Computed values

r²SCAN+rVV10 predicts that NaV₂O₅ (space group Pmmn, No. 59) has a theoretical minimum direct band gap of 0.90 eV. Measurements on it find an optical gap of 0.9 eV (single crystal, 300 K, ellipsometry). r2SCAN meta-GGA gives Nd2O2S (space group P-3m1) (remark: 4f moments left out) a magnetization M of 0.00 μ_B/atom. r2SCAN meta-GGA predicts that Li₂Ga (space group Cmcm, No. 63) has a heat of formation of -0.32 eV per atom. Experimentally, Li2Ga (Cmcm) has a formation enthalpy of -73.8 kJ/mol, or -0.255 eV per atom (by direct reaction calorimetry). DFT (PBE) gives LaNiAl₄ (space group Cmcm, No. 63) a D_calc of 4.55 g/cm3, a ΔE vs. competing phases of 17 meV atom⁻¹, an energy of cohesion of 4.32 eV per atom and a density of states at the Fermi level of 0.36 per eV per atom. r2SCAN meta-GGA predicts that Gd2Pd2O5 (space group P42/m) has a heat of formation of -2.36 eV per atom. DFT (PBE) gives L10 CoNi a D_calc of 8.95 g/cm3, a ΔE vs. competing phases of 17 meV atom⁻¹, an energy of cohesion of 4.89 eV per atom and a density of states at the Fermi level of 1.07 per eV per atom. r2SCAN meta-GGA predicts that ScUO₄ (space group C2/c, No. 15) has a D_calc of 7.87 g/cm3 and an energy of cohesion of 7.14 eV per atom. DD-r²SCANH with spin-orbit coupling gives zircon-type lutetium(III) phosphate (space group I4₁/amd, No. 141) an excess of the smallest direct bandgap over the fundamental bandgap at the DD-r2SCANH level of 0.00 eV.